Calculated properties

MgSc2GeO6 (P21/c), N_{O} defect (site 1 of 3), 1 in 24 by GGA-PBEsol → calculated widest gap near the Fermi level 3.023 eV, calculated gap between filled and empty levels 0.936 eV
SiO2 (C2221), (110) surface, 13.0 Å film by PBE0@PBE → calculated smallest direct gap 4.529 eV [experimental value: bulk SiO2 (P42/mnm): optical gap = 8.75 eV (single crystal, 290 K, optical absorption threshold)]
3R-gallium selenide, 2D sheet, 4 layers by PBE0@PBE → calculated smallest direct gap 2.448 eV [experimental value: GaSe (R3m): band gap = 3.5 eV (film, doped, 1 layer, 77 K, Scanning tunnelling spectroscopy)]
Mg2SnSiN4 (I-4) by GGA-PBEsol → formation energy -0.82 eV/atom